Simulation summary

Compound  Space group  System  measured  Method  Result
Ta2RuN3  P-62m  -  -  AM05  N(E) within ~0.2 eV of EF 0.418 states/eV per atom
c-BN  -  -4.5% biaxial strain parallel to (001)  unstrained BN (cubic, F-43m): band gap = 6.5 eV (300 K)  GFN1-xTB (tight binding)  calculated band-gap energy 9.98 eV
CaWO4  I41/amd  -  CaWO4 (tetragonal, I41/a): Poisson's ratio = 0.299 (293 K, Hill average of measured adiabatic single-crystal elastic constants), longitudinal speed of sound = 4.616 km/s (293 K, Hill average of single-crystal elastic constants), transverse speed of sound = 2.472 km/s (293 K, Hill average of single-crystal elastic constants), Debye temperature = 349.1 K (293 K, from elastic constants, Hill average of single-crystal elastic constants)  PET-OMAD-S (machine-learned potential)  second-order elastic constant C44 20.48 GPa; Poisson's ratio (Voigt–Reuss–Hill average) 0.342; vL (polycrystal) 4.600 km/s; aggregate shear-wave velocity VS 2.255 km/s; Debye temperature derived from elastic moduli 306.2 K
Nb2CGa  P63/mmc  in the Nb2CP lattice  -  DFT (PBE)  N(E) within ~0.2 eV of EF 0.351 states/eV per atom
monoclinic ZrO2  -  at a pressure of 6 GPa  ZrO2 (P21/c) at ambient pressure: volume = 11.70 Å³/atom (diffraction)  PET-OMAD-S (machine-learned potential)  atomic volume 11.1 Å³ per atom
bcc K  -  at a pressure of 3 GPa  K (Im-3m) at ambient pressure: volume = 72.23 Å³/atom (78 K, diffraction)  DFT-LDA  atomic volume 44.3 Å³ per atom
cubic BAs  F-43m  at 10 GPa  -  DFT (PBE)  mh* (harmonic average over directions) 0.234 m₀
hcp Ag  P63/mmc  +3% uniaxial strain along [1-100]  unstrained Ag (P63/mmc): volume = 17.81 Å³/atom (diffraction)  DFT (PBEsol)  atomic volume 16.9 Å³ per atom
hexagonal close-packed Ti  -  at a pressure of 3 GPa  Ti (P63/mmc) at ambient pressure: plasma energy = 2.52 eV (Drude fit by eye to infrared optical constants)  r2SCAN meta-GGA  N(E) within ~0.2 eV of EF 0.880 states/eV per atom; direction-averaged ωp 3.984 eV; Drude ħω_p (ab-plane component) 3.916 eV; Drude plasma frequency for light polarized along c 4.117 eV; ⟨ρλ⟩ (orientational average) 11.89 10⁻¹⁶ Ω m²; (ρλ)_ab 12.92 10⁻¹⁶ Ω m²
Ag2In  R-3m  -  -  DFT (PBEsol)  product of resistivity and electron mean free path along the c direction 9.992 10⁻¹⁶ Ω m²
rocksalt LiBr  -  -  band gap = 7.6 eV (NaCl structure)  GW (G₀W₀@PBE)  calculated lowest direct band-gap energy E_dir 7.247 eV
AuCu2In  P-3m1  -  -  DFT (PBEsol)  formation enthalpy 0.13 eV per atom
rhombohedral Al4C3  R-3m  +0.5% biaxial strain parallel to (0001)  -  MACE-MPA-0 (machine-learned potential)  E_strained − E_unstrained 0.704 meV/atom; ⟨σ∥⟩ (tension positive) 1.897 GPa
InAlP2  P-4m2  -2.4% uniaxial strain along [100]  -  DFT (PBEsol)  E_strained − E_unstrained 4.438 meV/atom; applied uniaxial stress (σ > 0 for tension) -2.596 GPa
bcc Mo  -  at a pressure of 10 GPa  -  DFT (PBE)  N(E) within ~0.2 eV of EF 0.610 states/eV per atom; average Fermi velocity 8.131 10⁵ m/s
CaZnO2  I41/amd  -  -  DFT (PBEsol)  formation enthalpy -2.19 eV per atom